* Hf3NbO8 (P-4m2): PBEsol formation enthalpy -3.34 eV/atom
* zinc-blende ZnS (F-43m, no. 216), +3% shear strain between [110] and [001]: WC calculated band gap 2.17 eV; vs experiment: unstrained ZnS (zincblende, F-43m): band gap 3.8 eV (direct)
* Al2FeLa3O9 (P4/mmm, no. 123): MACE-MPA-0 (machine-learned potential) mean atomic volume 11.5 Å^3/atom
* Rb4PCl (P-6m2): WC (remark: doubtful: the gap is so narrow that the bands may be crossed or inverted) calculated band gap 0.13 eV
* MgAl2TiO6 (R-3): PBEsol min. optical phonon freq. at Γ (imag. as negative) 185.2 cm⁻¹, average high-frequency dielectric constant 4.308, long-wavelength index of refraction (isotropic average) 2.075, birefringence n_∥ − n_⊥ relative to the optic axis 0.274
* CsCl-type caesium iodide, at 4 GPa: PBE0@PBE calculated band gap 5.54 eV; vs experiment: CsI (CsCl type, Pm-3m) at ambient pressure: band gap 6.1 eV
* RuCoBr6 (P-31m): PBE+D3(BJ) (remark: doubtful) density of states N(E) averaged over approximately E_F ± 0.2 eV 0.465 states/eV per atom, spin polarisation of the electronic states near the Fermi level -82.81 %
* CuGaPCl (R3m), +1.5% uniaxial strain along [0001]: PBEsol strain-induced change in total energy 1.171 meV/atom, uniaxial tensile stress (negative in compression) 1.355 GPa
* ordered SrHf0.5Ti0.5O3 (P4/mmm, no. 123), -1.5% biaxial strain in the (001) plane: MACE-MPA-0 (machine-learned potential) mean atomic volume 12.9 Å^3/atom
* GeSe2O6 (P2_1/c, no. 14): PBE calculated direct band gap 3.686 eV; vs experiment: band gap 5.27 eV (powder, optical diffuse reflectance)
* zinc-blende cadmium monosulfide (F-43m, no. 216), +3% uniaxial strain along [001], other dimensions held: WC calculated band gap 0.88 eV; vs experiment: unstrained CdS (zincblende, F-43m): band gap 2.4 eV (300 K, direct)
* Co2Ag2AlAs (P3m1): PBE mean atomic volume 15.4 Å^3/atom
* Cu3CdMg2O6 (P3m1, no. 156): PBE mean atomic volume 10.3 Å^3/atom
* NbHf5N6 (C2/m, no. 12), +0.75% biaxial strain in the (001) plane: LDA calculated band gap 0.00 eV
* Al2Ag2Li (P4/nmm, no. 129): PBE (remark: doubtful) density of states N(E) averaged over approximately E_F ± 0.2 eV 0.453 states/eV per atom
* WMoO6 (P21), +2% biaxial strain in the (001) plane: PBE0@PBE calculated band gap 3.51 eV